With HSEsol, we obtain for AgNiSO4F (P-1) a computed maximum gap around the Fermi energy of 4.622 eV, a computed occupied-unoccupied gap of 4.622 eV and a maximum local spin moment of 1.769 Bohr magnetons.

Calculations on a germanium atom occupying a phosphorus lattice site in diphosphorus pentasulfide (P2S5) (C2/c) (1 in 8) with r2SCAN0 (remark: doubtful) yield a computed maximum gap around the Fermi energy of 2.002 eV.

Calculations on Bi substituting for Te in CsLaTe2 (R-3m) (1 in 14) with DD-r2SCANH (remark: doubtful) yield a computed maximum gap around the Fermi energy of 1.218 eV and a computed occupied-unoccupied gap of 1.218 eV.

Calculations on KRhTe2 (R-3m) with HSE06 yield a computed maximum gap around the Fermi energy of 0.995 eV and a computed occupied-unoccupied gap of 0.995 eV.

Calculations on a neutral cadmium-on-magnesium antisite defect (site 1 of 3) in Mg3Cd3S4Te2 (Pm) (48-atom cell) with HSE06 yield a computed maximum gap around the Fermi energy of 1.801 eV and a computed occupied-unoccupied gap of 1.801 eV.

With HSE06, we obtain for a vanadium atom occupying a tin lattice site in chalcopyrite-type zinc tin antimonide (1 in 8) (remark: doubtful: the moment doesn't fit the electron count, so bands are partly filled on this k-mesh) a computed maximum gap around the Fermi energy of 0.742 eV, a computed occupied-unoccupied gap of 0.000 eV, a M_tot per cell of 1.75 Bohr magnetons and a maximum local spin moment of 2.244 Bohr magnetons. In experiments on undoped ZnSnSb2 (chalcopyrite, I-42d), the band gap is 0.4 eV (298 K).

Calculations on a neutral hafnium-on-zirconium antisite defect (site 2 of 2) in Hf2Zr2TiS10 (Cm) (30-atom cell) with M06-2X yield a computed maximum gap around the Fermi energy of 3.869 eV and a computed occupied-unoccupied gap of 3.869 eV.

Calculations on a lead atom occupying a bismuth lattice site (site 2 of 2) in SiBi4Te7 (P-3m1) (25% Pb) with HSE06 yield a computed maximum gap around the Fermi energy of 0.243 eV and a computed occupied-unoccupied gap of 0.000 eV.

Calculations on Mg3WO6 (P21/c) with DSH yield a computed maximum gap around the Fermi energy of 5.897 eV and a computed occupied-unoccupied gap of 5.897 eV.

Calculations on a silicon atom occupying a carbon lattice site (site 2 of 2) in RbKPdC2 (P3m1) (1 in 12) with DSH yield a computed maximum gap around the Fermi energy of 2.597 eV and a computed occupied-unoccupied gap of 2.597 eV.

Calculations on HgZn2S2Se (P3m1) with PBE0 yield a computed maximum gap around the Fermi energy of 1.394 eV and a computed occupied-unoccupied gap of 1.394 eV.

With r2SCAN+rVV10, we obtain for an iodine atom occupying a sulfur lattice site (site 1 of 2) in Cd2SSe (I2_12_12_1) (1 in 8) a computed maximum gap around the Fermi energy of 1.189 eV and a computed occupied-unoccupied gap of 0.000 eV.

With r2SCAN+D3(BJ)-ATM, we obtain for SrLuCuSe3 (Cmcm) a computed maximum gap around the Fermi energy of 1.346 eV and a computed occupied-unoccupied gap of 1.346 eV.

With DD-RSH-CAM, we obtain for a neutral gallium-on-tantalum antisite defect in gallium tantalate (GaTaO4) (Pnc2) (24-atom cell) (remark: doubtful) a computed maximum gap around the Fermi energy of 4.115 eV. As measured, undoped GaTaO4 (P2/c) has a band gap of 4.61 eV (powder, diffuse reflectance).

With RS-DDH, we obtain for Al6PAs5 (P-4m2) a computed maximum gap around the Fermi energy of 2.058 eV and a computed occupied-unoccupied gap of 2.058 eV.

With r2SCAN+rVV10, we obtain for a neutral missing oxygen atom (site 2 of 3) in Rb4K2Fe2O5 (Cm) (26-atom cell) a computed maximum gap around the Fermi energy of 0.709 eV and a computed occupied-unoccupied gap of 0.280 eV.